{"formula": "ordered PdSi0.25Ge0.75", "sg": "Pmm2, #25", "xc": "SevenNet-l3i5 (machine-learned potential)", "V/N [Å³/atom]": 20.7}
{"formula": "Zr2TiCo2Si3", "sg": "Cmc21", "case": "+2% biaxial strain in the (001) plane, other dimensions held", "xc": "r²SCAN+SOC", "density of states N(E) averaged over approximately E_F ± 0.4 eV [states/eV per atom]": 0.754}
{"formula": "Mo1 Pd1 Si1", "sg": "Pnma, #62", "xc": "PBEsol", "remark": "without LO-TO splitting", "ω_max(Γ) [cm^-1]": 405}
{"formula": "ZrFe6Ge4Si2", "sg": "P6/mmm", "xc": "HSE06", "magnetization M [μB/atom]": 0.00}
{"formula": "Cd5 Sc4 Ti1", "sg": "P4/mmm, #123", "case": "+1% biaxial strain in the (110) plane, other dimensions held", "xc": "HISS", "density of states N(E) averaged over approximately E_F ± 0.2 eV [states/eV per atom]": 0.472, "spin polarization P close to the Fermi level [%]": -6.01, "maximum spin magnetic moment on a single atom [Bohr magnetons]": 1.259}
{"formula": "Mo1 Pt2", "sg": "Immm, #71", "case": "at 8 GPa", "measured": "Mo1 Pt2 (Immm) at ambient pressure: volume 14.77 Å³/atom (diffraction)", "xc": "PBEsol", "V/N [Å³/atom]": 14.5}
{"formula": "Hf3Pb2", "sg": "P4/mbm", "xc": "r2SCAN", "elastic tensor component C33 [GPa]": 152.2, "elastic tensor component C44 [GPa]": 69.70, "polycrystalline Poisson's ratio ν (Hill average)": 0.300, "speed of sound (longitudinal, polycrystalline) [km s⁻¹]": 3.621, "polycrystalline transverse sound velocity [km s⁻¹]": 1.934, "elastic Debye temperature θ_D [K]": 225.8}
{"formula": "Co4 Ni1 Ta1", "sg": "F-43m, #216", "xc": "optB88-vdW", "heat of formation [eV atom⁻¹]": -0.11}
{"formula": "Mo2 Ta2 W3", "sg": "R-3m, #166", "case": "-1% biaxial strain in the (0001) plane", "xc": "PBEsol", "V/N [Å³/atom]": 15.9}
{"formula": "Hf2VWC4", "sg": "C2/m", "case": "on the lattice of Hf2NbWC4", "xc": "r2SCAN", "calculated energy band gap [eV]": 0.00}
{"formula": "Cd2 Ge1 N4 Si1", "sg": "I-42m, #121", "xc": "mBJ", "CBM effective mass [m₀]": 0.24}
{"formula": "Br6 Cs1 K1 U1", "sg": "F-43m, #216", "case": "+1.5% biaxial strain in the (111) plane", "xc": "r²SCAN-L", "remark": "doubtful: the cells may be in different spin or electronic states, so their differences needn't come from the stated change", "density of states N(E) averaged over approximately E_F ± 0.2 eV [states/eV per atom]": 0.632, "maximum spin magnetic moment on a single atom [Bohr magnetons]": 2.082}